Within DFT (r2SCAN), palladium silicide [I4/mmm] is found to have an energy of formation of -0.62 eV per atom. When Pd2Si (P-62m) is measured, the formation enthalpy is -240.2 kJ/mol, or -0.8297 eV/atom.

Mn5Co3 [Cmmm] was studied in DFT (r2SCAN), where its energy of formation equals -0.16 eV per atom.

Within DFT (r2SCAN), CuMn₂O₁₂P₃ [P1̄] is found to have an energy of formation of -2.06 eV per atom.

Within HSEsol, CsErS₂ [R3̄m] is found to have an energy of formation of -2.07 eV per atom.

Within HSE06+D3, Mg2InPN4 [Pmn21] is found to have an energy of formation of -0.86 eV per atom.

LuOBr [P4/nmm] was studied in rev-vdW-DF2, where its energy of formation equals -2.95 eV per atom.

Within r2SCAN+rVV10, AlLa [Cmcm] is found to have an energy of formation of -0.47 eV per atom.

Ta5GeSi2 [I4/mcm] was studied in DFT (r2SCAN), where its energy of formation equals -0.61 eV per atom.

Within hybrid DFT (HSE06), Cs₃F₇Mn [P4/mbm] is found to have an energy of formation of -2.80 eV per atom.

Within DFT (r2SCAN), Al₃Hf₂Mo [Cmcm] is found to have an energy of formation of -0.46 eV per atom.

Mg₃O₄Sc [Cmmm] was studied in DFT (r2SCAN), where its energy of formation equals -2.87 eV per atom.

ilmenite-type zinc metastannate was studied in DFT (r2SCAN), where its energy of formation equals -1.72 eV per atom.

Ca₂Ho₃Se₆ [C2/m] was studied in r2SCAN+rVV10, where its energy of formation equals -2.23 eV per atom.

CuInMg₂Se₄ [I4̄] was studied in DFT (r2SCAN), where its energy of formation equals -1.00 eV per atom.

Within vdW-DF3-opt2, InSbSe₄ [P2/m] is found to have an energy of formation of -0.23 eV per atom.

Hf₅Sc [P6̄2m] was studied in DFT (r2SCAN), where its energy of formation equals -0.01 eV per atom.

Ag3Ta7O19 [P63/m] was studied in r2SCAN+rVV10, where its energy of formation equals -2.67 eV per atom.

Within DFT (r2SCAN), Bi₃MnPd₁₂ [Im3̄m] is found to have an energy of formation of -0.28 eV per atom.

Within r2SCANh, SrIn2O4 [P63] is found to have an energy of formation of -2.01 eV per atom.

Ba₃CoO₅ [P4/ncc] was studied in DFT (r2SCAN), where its energy of formation equals -2.42 eV per atom.

Within DFT (r2SCAN), kesterite AgCuSe₄SnZn is found to have an energy of formation of -0.45 eV per atom.

palladium phosphide sulfide [Pbcn] was studied in r2SCAN+rVV10, where its energy of formation equals -0.51 eV per atom.

Within DFT (r2SCAN), Fe₇Ga [I4/mmm] is found to have an energy of formation of -0.06 eV per atom.

Ba₄OZn [Cmcm] was studied in DFT (r2SCAN), where its energy of formation equals -0.96 eV per atom.

Within DFT (r2SCAN), BaIn₃Pt [I4mm] is found to have an energy of formation of -0.69 eV per atom.

BaCaPb [Pnma] was studied in DFT (r2SCAN), where its energy of formation equals -0.78 eV per atom.

Within DFT (r2SCAN), beta-PtTi is found to have an energy of formation of -0.83 eV per atom.

Within hybrid DFT (HSE06), trirutile magnesium antimonate is found to have an energy of formation of -1.78 eV per atom. In the lab, MgSb2O6 (P42/mnm) shows a formation enthalpy of -1733 kJ/mol, or -1.996 eV per atom (at 298 K, from the Gibbs energy and entropy).

Within DFT (r2SCAN), Ir₂LaTa₂ [I4/mmm] is found to have an energy of formation of -0.69 eV per atom.

ZnCl2 [I-42d] was studied in HSE06+D3, where its energy of formation equals -1.35 eV per atom. Measurements on it find a formation enthalpy of -415.3 kJ/mol (α, 298 K).

Ir₃La₆Sn [P2₁/m] was studied in DFT (r2SCAN), where its energy of formation equals -0.78 eV per atom.

Cu₂LuO₄ [I4₁/a] was studied in DFT (r2SCAN), where its energy of formation equals -1.88 eV per atom.